Simulation summary

compound & space group & system & theory & calculated band gap E$_{g}$ [eV] & experimental value \\
\hline
trigonal Te & - & +1% uniaxial strain along [1-100], other dimensions held & B3LYP & 0.66 & unstrained Te (P3121): band gap 0.33 eV \\
orthorhombic Ba$_{2}$ZrTiO$_{6}$ & Amm2, No. 38 & - & HSE & 4.25 & Ba2ZrTiO6 (alloy, Pm-3m): band gap 3.3 eV (diffuse reflectance) \\
orthorhombic In$_{2}$GaSb$_{3}$ & Imm2, No. 44 & on the lattice of In2AlSb3 & GGA-PBEsol & 0.00 & - \\
trigonal MgCdZn$_{2}$O$_{4}$ & P3m1, No. 156 & at 16 GPa & HSE06@PBE & 2.13 & - \\